Formula; Space group; System; Method; Remark; Result; measured
RbAuS₂; Cmcm; -; DFT-r2SCAN; -; hole mass (harmonic mean over directions) 1.228 m_e; -
K₄Na₂SbBi; P6̄m2; -2.4% uniaxial strain parallel to [11̄00]; DFT-PBEsol; -; volume 37 Å³/atom; -
η-manganese(II) nitride; I4/mmm; FM; AM05; doubtful: the result may owe much to the strain of another method's geometry; net magnetic moment 1.8 μB/atom; -
ZrNbC; P-3m1; -; DFT-PBEsol; -; density of states within about 0.4 eV of the Fermi level 0.737 states/eV per atom; -
UB₂C; R3̄m; -; DFT-r2SCAN; -; "density of states within about 0.4 eV of the Fermi level 0.563 states/eV per atom; spin polarisation near the Fermi level 56.04 %; largest spin moment on one atom 1.804 μB"; -
Cu₂ZnSnSTe₃; Cm; -; MACE-MPA-0 (machine-learned potential); -; lowest optical phonon at the zone centre (negative if imaginary) 51.94 cm⁻¹; -
Ti₂Pt₂InSb; I4̄2d; (001) biaxial strain, ε = +2.4%; LAK; -; hole mass (harmonic mean over directions) 0.758 m_e; -
MoSn3S5Se3; Cm; -; SevenNet-0 (machine-learned potential); -; "shear modulus (Hill average) 14.12 GPa; Young's modulus (Hill average) 36.15 GPa; Poisson's ratio (Hill average) 0.280; longitudinal speed of sound in a polycrystal 3.141 km/s; transverse speed of sound in a polycrystal 1.736 km/s; elastic Debye temperature 196.7 K"; -
Ba2SOCl2; C2; on the lattice of Ca2SOCl2; r²SCAN+D3(BJ); -; calculated smallest direct gap 2.893 eV; -
orthorhombic beryllium silicon nitride; Pna2₁; -2.4% uniaxial strain parallel to [010]; PET-OMAD-S (machine-learned potential); -; "energy relative to the unstrained cell 6.420 meV/atom; uniaxial stress, positive in tension -10.46 GPa"; -
NbCr₅; Cmmm; -; SevenNet-l3i5 (machine-learned potential); -; formation energy 0.1 eV/atom; -
Co₂NiGa₃; P4/mmm; (001) biaxial strain, ε = -0.5%; DFT-r2SCAN; -; "lattice constant a 2.763 Å; lattice constant c 9.148 Å; density 9.169 g/cm³; mean distance to the nearest neighbour 2.472 Å; shortest distance from Ga to its first shell of neighbours 2.462 Å; longest distance from Ga to its first shell of neighbours 3.130 Å"; -
V₄C₂SnGe; P6̄m2; -; SCAN+rVV10; -; calculated band gap 0.0 eV; -
Al₂GaSb₂As; I4mm; -; PET-OMAD-S (machine-learned potential); -; formation energy 0.0 eV/atom; -
Mg₄CdHgSe₆; P1; -; B3LYP; -; volume 28 Å³/atom; -
Y2Fe2O5; P42/m; -; DFT-PBEsol; -; "density 6.025 g/cm³; mean distance to the nearest neighbour 1.994 Å; lattice constant a 6.208 Å; lattice constant c 5.285 Å; mean distance from the Fe site to its 4 nearest neighbours 1.904 Å"; -
Mo₃Au; Pm3̄n; -; DFT-HSE06; -; calculated band gap 0.0 eV; -
Fe₃Ru₄Si; I4/mmm; -; DFT-PBEsol; -; net magnetic moment 0.0 μB/atom; -
InSnAs; I4mm; -; DFT-r2SCAN; without LO-TO splitting; highest zone-center phonon frequency 114 cm-1; -
Y2Cu2Ge; Cmmm; -; BLYP; doubtful: it includes the strain energy of another functional's geometry; formation energy -0.5 eV/atom; -
NbO2; Pa-3; -; DFT-r2SCAN; -; volume 11 Å³/atom; NbO2 (I41/a): volume = 11.72 Å³/atom (diffraction)
TiMoPtSi3; Amm2; +1.2% uniaxial strain along [001]; DFT-PBEsol; -; "longest distance from Pt to its first shell of neighbours 2.364 Å; mean transverse strain -0.354 %"; -
Nb₂CoZn; P4/mmm; -; DFT-HSE06; -; elastic Debye temperature 347.0 K; -
NbNi₆Ge₆; P6/mmm; -; optB88-vdW; -; volume 14 Å³/atom; -
M-carbon (C); C2/m; -; DFT-PBEsol; without LO-TO splitting; highest zone-center phonon frequency 1396 cm-1; C (diamond, Fd-3m): highest zone-centre phonon = 1332.3 cm⁻¹ (triply degenerate, only first-order mode, Raman)
NiCo5Al4; P4/mmm; at 5 GPa; DFT-r2SCAN; -; "reflectance at 589 nm 56.06 %; refractive index at 589 nm 2.719; extinction coefficient at 589 nm 3.305; refractive index at 193 nm 2.059; extinction coefficient at 193 nm 1.876"; -
Ti2NbVO8F2; Cm; -; PET-OMAD-S (machine-learned potential); -; volume 15 Å³/atom; -
SrLaCu2Ge12; I4/mmm; -; GAM; doubtful: it includes the strain energy of another functional's geometry; formation energy 0.1 eV/atom; -
TaAgGa₂; P4/mmm; -; AM05; -; "density of states within about 0.2 eV of the Fermi level 0.293 states/eV per atom; mean Fermi velocity 6.295 10⁵ m/s"; -
CClN; R3m; -; rVV10; -; calculated smallest direct gap 5.650 eV; -
K₂Li₄SbAs; Pmm2; (001) biaxial strain, ε = +1.5%; DFT-r2SCAN; -; calculated smallest direct gap 1.224 eV; -
LaFCl₂; R3m; P = 2 GPa; rev-vdW-DF2; doubtful: two programs disagree under rev-vdW-DF2; calculated band gap 4.1 eV; -